Within r²SCAN+D3(BJ), ZrTe2 (space group P6_3mc) (uniaxially strained by +1.2% along [11-20]) is found to have a cell volume per atom of 31.7 Å^3/atom. Within GGA-PBEsol, Ba3OS2 (space group P-3m1) (P3m1 configuration, 33% heteroatomic pairs) is found to have a cell volume per atom of 27.6 Å^3/atom. Na2Hg2CaBi2 (space group R-3m) (-2% biaxial strain parallel to (0001)) was studied in GGA-PBEsol, where its cell volume per atom equals 28.7 Å^3/atom. Within vdW-DF-cx, NaFeP (space group P4/nmm) is found to have a cell volume per atom of 16.0 Å^3/atom. BaIrPtSe6 (space group P312) was studied in GGA-PBEsol, where its cell volume per atom equals 28.1 Å^3/atom. ordered Ge0.8Si0.2C (space group Cm) was studied in GFN1-xTB (tight binding), where its cell volume per atom equals 12.5 Å^3/atom. BeTe (space group F-43m) (uniaxially strained by -2.4% along [110]) was studied in GGA-PBEsol, where its cell volume per atom equals 21.7 Å^3/atom. PtS (space group P4_2/mmc) (-0.75% biaxial strain parallel to (001)) was studied in PET-OMAD-S (machine-learned potential), where its cell volume per atom equals 18.1 Å^3/atom. Measurements on unstrained PtS (P42/mmc) find a volume of 18.36 Å³/atom (diffraction). Within LDA, Nb4CrMoB4 (space group P4/m) is found to have a cell volume per atom of 11.4 Å^3/atom. Within r²SCAN, Zr2SC MAX phase (space group P63/mmc) is found to have a cell volume per atom of 15.5 Å^3/atom. In experiments on it, the volume is 15.12 Å³/atom (diffraction). Within HSE06, La4In2O (space group I4/mmm) is found to have a cell volume per atom of 30.2 Å^3/atom. Sr4In2Zn6Sn3Ge5 (space group Fmm2) (-0.75% biaxial strain in the (001) plane) was studied in HSE06, where its cell volume per atom equals 23.2 Å^3/atom. Mn2Ga3 (space group P-3m1) (-2.4% biaxial strain parallel to (0001)) was studied in LDA, where its cell volume per atom equals 13.3 Å^3/atom. Ba2Zn2GeSn (space group P-6m2) (uniaxially strained by -3% along [0001]) was studied in r²SCAN, where its cell volume per atom equals 29.3 Å^3/atom. Y7Ir2Te2 (space group Imm2) (+1% biaxial strain parallel to (010)) was studied in PET-OMAD-S (machine-learned potential), where its cell volume per atom equals 26.2 Å^3/atom. SrAg2SnS4 (space group I222) (uniaxially strained by -0.8% along [010]) was studied in PET-OMAD-S+D3(BJ) (machine-learned potential), where its cell volume per atom equals 21.8 Å^3/atom. Mg2Ti3O8 (space group C2/m) was studied in GGA-PBEsol, where its cell volume per atom equals 10.8 Å^3/atom. Within BEEF-vdW, PtNi2 (space group P-3m1) is found to have a cell volume per atom of 13.0 Å^3/atom. BeP2 (space group P2_1/c) was studied in GGA-PBEsol, where its cell volume per atom equals 16.1 Å^3/atom. Within PET-OMat-S (machine-learned potential), NbRh8 (space group I4/mmm) is found to have a cell volume per atom of 14.4 Å^3/atom. rock-salt YN (space group Fm-3m) was studied in revTPSS, where its cell volume per atom equals 14.7 Å^3/atom. When YN (Fm-3m) is measured, the volume is 14.65 Å³/atom (diffraction). Ir3Pt2Al5 (space group P4/mmm) (+2% biaxial strain in the (001) plane) was studied in OFR2, where its cell volume per atom equals 13.8 Å^3/atom. Within r²SCAN, SrZrBiSbO8 (space group Cm) is found to have a cell volume per atom of 13.9 Å^3/atom. VPt2Al4 (space group R-3m) was studied in r²SCAN (remark: not the ground state), where its cell volume per atom equals 15.5 Å^3/atom.